crystal & symmetry & system & observed & theory & remark & average volume per atom [Å^3/atom] \\
\hline
Ni7Ge2Si2 & P3m1 & - & - & r2SCAN & - & 12 \\
CaAgSb & #62 & - & volume 24.75 Å³/atom (diffraction) & r2SCAN+D4+SOC & - & 25 \\
TaV$_{5}$Rh$_{2}$ & #115 & +2% equibiaxial strain in (001) & - & BEEF-vdW & - & 15 \\
Ag$_{3}$Ge & #221 & - & - & r2SCAN & - & 17 \\
C$_{12}$H$_{12}$Cl$_{4}$N$_{2}$Pd & #2 & - & volume 11.74 Å³/atom (193 K, diffraction) & r2SCAN+D3(BJ) & - & 11 \\
PdPtSi2 & P4mm & +0.5% uniaxial strain along [100] & - & PBEsol & - & 14 \\
CuAl$_{2}$O$_{4}$ spinel & - & at 3 GPa & CuAl2O4 (Fd-3m) at ambient pressure: volume 9.40 Å³/atom (diffraction) & r2SCAN & - & 9 \\
RbAlS$_{2}$ & #84 & - & - & HSE06 & - & 39 \\
HfAuGa & #189 & - & - & optB88-vdW & - & 18 \\
NiCo$_{4}$Pd & #156 & - & - & EAM (force field) & - & 12 \\
AuGaS$_{2}$ & #122 & - & - & PBE0-1/3 & - & 21 \\
MnCoNi$_{14}$ & #38 & - & - & r2SCAN & - & 11 \\
BAl$_{6}$P$_{2}$As$_{5}$ & #44 & +0.5% equibiaxial strain in (001) & - & r2SCAN & - & 21 \\
MoPdB2 & Pnma & - & - & r2SCAN & - & 11 \\
MnGa$_{2}$Al$_{6}$ & #189 & - & - & WC & - & 16 \\
MnFeCo$_{2}$Ni$_{4}$ & #25 & -3% equibiaxial strain in (001) & - & MACE-MPA-0 (machine-learned potential) & - & 11 \\
Cu$_{6}$Si & #166 & - & - & r2SCAN+rVV10 & - & 11 \\
YPdGeSi & #63 & - & - & r2SCAN & - & 19 \\
Ti2FeCo & P4/mmm & - & - & PBEsol & - & 13 \\
Co$_{2}$PdSi$_{2}$ & #127 & -2.4% equibiaxial strain in (100) & - & PBEsol & - & 11 \\
YInF$_{6}$ & #148 & - & - & LDA & doubtful: it relaxed to a cell whose proportions differ from the given one's by over 8% & 14 \\
Cu$_{3}$Ag$_{3}$In$_{2}$ & #166 & -3% equibiaxial strain in (10$\bar{1}$0) & - & PBEsol & - & 15 \\
Zn$_{3}$P$_{2}$ & #167 & - & Zn3P2 (P42/nmc): volume 18.59 Å³/atom (diffraction) & PET-MAD-S 1.6 (machine-learned potential) & - & 17 \\
Cu$_{5}$Al$_{4}$ & #139 & - & - & PBEsol & - & 13 \\